2H-WSe2 by PBE0 => calculated band gap 2.0 eV [measured: band gap = 1.35 eV (295 K, optical absorption and photoresponse)]
Li2TaSbO6 (R3, No. 146), at 12 GPa by PBE => calculated band gap 3.3 eV
o-HfO2 (Pca2_1, No. 29), +2% biaxial strain in the (001) plane by HSE06 => calculated band gap 6.0 eV [measured: unstrained HfO2 (phase not stated): band gap = 5.8 eV]
lithium bismuth oxide (LiBiO2) (P4mm, No. 99) by r2SCAN+D4 => calculated band gap 1.9 eV
tetragonal BiOBr (P4/nmm), +1.5% uniaxial strain along [100], other dimensions held by HSE03 => calculated band gap 2.8 eV [measured: unstrained BiOBr (P4/nmm): band gap = 2.6 eV (approximate value)]
lanthanum tantalum oxide (LaTaO4) (P-4m2, No. 115) by HSE06 => calculated band gap 3.6 eV
iron boride (FeB4) (Pnnm, No. 58), +1.5% biaxial strain in the (010) plane by PBEsol => calculated band gap 0.0 eV [measured: unstrained FeB4 (Pnnm): band gap = 0 eV (a metal, no gap)]
PdPt5Ge3 (Amm2), at 12 GPa by PBEsol => calculated band gap 0.0 eV
L12 Ni3Ge, on the lattice of Ni3Mn by LDA => calculated band gap 0.0 eV
Ru2GeSi (P2_1, No. 4), +1.6% uniaxial strain along [001] by HSE06@PBE (remark: doubtful: the k-points may have missed a band edge, or a crossing of bands) => calculated band gap 0.3 eV [measured: unstrained RuSi0.5Ge0.5 (alloy, P213): band gap = 0.2 eV (electrical transport)]
GeSi2N4 (Pm, No. 6), -3.6% biaxial strain in the (100) plane, other dimensions held by HSE06@PBE => calculated band gap 6.0 eV
YInAlN3 (P-3m1), P-3m1 order with 0% unlike pairs by PBE+rVV10L => calculated band gap 0.9 eV
lithium nickel chloride (Li6NiCl8) (Fm-3m, No. 225) by LDA => calculated band gap 0.7 eV
HfTiSi2C4 (P3m1), +1.5% biaxial strain in the (0001) plane by vdW-DF-cx => calculated band gap 1.0 eV
tungsten molybdenum nitride (WMo2N3) (P-3m1, No. 164), +1.6% biaxial strain in the (0001) plane by PBEsol => calculated band gap 0.0 eV
gallium indium nitride (GaInN2) (P3m1, No. 156) by HSE06 => calculated band gap 1.3 eV [measured: In0.5Ga0.5N (alloy, wurtzite, P63mc): band gap = 1.75 eV (film, 295 K, optical absorption)]
Ta3SbO10 (Pmm2) by HSE06@PBE => calculated band gap 2.9 eV
Ti3NbN4 (P4/mmm), +2.4% uniaxial strain along [110], other dimensions held by PBE => calculated band gap 0.0 eV
SnGe2Si3N8 (Pm, No. 6), +2.4% biaxial strain in the (001) plane by PBE0@PBE => calculated band gap 4.4 eV
NaSi2N3 (Cmc2_1, No. 36) by HSE06 => calculated band gap 5.7 eV
B3N2As (Imm2, No. 44) by revPBE (remark: doubtful: the gap is so narrow that the bands may be crossed or inverted) => calculated band gap 0.1 eV
GeSi3O8 (C2/m, No. 12) by GW (G₀W₀@PBE) => calculated band gap 6.9 eV
tantalum niobium oxide (TaNbO5) (Pm, No. 6) by rev-vdW-DF2 => calculated band gap 1.8 eV
WMoSe2Te2 (P3m1, No. 156) by GW (G₀W₀@PBE) (remark: doubtful: the k-points may have missed a band edge, or a crossing of bands) => calculated band gap 0.9 eV
zirconium titanium palladium silicide (Zr2TiPdSi4) (Pm, No. 6), +1.5% uniaxial strain along [001] by SCAN => calculated band gap 0.0 eV
tungsten molybdenum sulfide (W3MoS8), free-standing 2D crystal, -1% uniaxial strain in its plane, at right angles to a shortest lattice vector by HSE06@PBE => calculated band gap 2.4 eV
rock-salt RbH, +1.5% biaxial strain in the (001) plane, other dimensions held by HSE06@PBE => calculated band gap 3.8 eV [measured: unstrained RbH (Fm-3m): optical gap = 4.91 eV (at an unstated temperature, by optical transmission)]
VSn2S5Se (P3m1, No. 156), -0.8% uniaxial strain along [1-100] by LDA => calculated band gap 0.0 eV
CaSrTi2O6 (Amm2) by HSE06 => calculated band gap 3.6 eV
SnSSe, free-standing 2D crystal, +1% biaxial strain in its plane by HSE06@PBE => calculated band gap 1.7 eV
scandium indium nitride (ScInN2) (R-3m, No. 166), +2% biaxial strain in the (0001) plane by r2SCANh => calculated band gap 2.9 eV
Fe2RuPd2Ni3 intermetallic (Pmm2, No. 25), -1.5% biaxial strain in the (010) plane by PBE => calculated band gap 0.0 eV